[DFT (PBEsol)] rock-salt BaS [Fm-3m], +0.75% biaxial strain in the (111) plane: bulk modulus = 45 GPa [experiment: unstrained BaS (Fm-3m): bulk modulus = 55.1 GPa (diamond-anvil powder XRD)]
[r2SCAN+D4] CdAs2 [I4122], at 1.5 GPa: electron effective mass = 0.22 m_e [experiment: CdAs2 (I4122) at ambient pressure: electron mass = 0.2 m_e]
[PET-OMAD-S (machine-learned potential)] Ta3TiC4 [Pm-3m]: formation energy = -0.80 eV/atom
[r2SCAN meta-GGA] SnAs [I4mm]: resistivity from phonons at 300 K (in the basal plane) = 7.085 μΩ cm, resistivity from phonons at 300 K (along c) = 73.03 μΩ cm, electron-phonon coupling constant λ = 0.393, electrons' mean free path at 300 K = 13.23 nm [experiment: SnAs (Fm-3m): resistivity = 50 μΩ cm (298 K); SnAs (NaCl-type (rock salt), Fm-3m): electron–phonon coupling constant = 0.7 (by McMillan's formula, heat capacity with McMillan formula)]
[GW (G0W0@PBE)] antifluorite Na2Se, (110) plane strained biaxially by -2%: calculated smallest direct gap = 3.667 eV
[DFT (PBEsol)] layered LiCoO2, at 6 GPa: volume = 7.6 Å³/atom [experiment: LiCoO2 (R-3m) at ambient pressure: volume = 8.06 Å³/atom (diffraction)]
[DFT (PBEsol)] RbIn [Fd-3m] (remark: doubtful): density of states within about 0.2 eV of the Fermi level = 0.165 states/eV per atom
[PBE+D3(BJ)] Cu3Au-type NaPb3: calculated band gap = 0.00 eV [experiment: band gap = 0 eV (cubic, a metal, no gap)]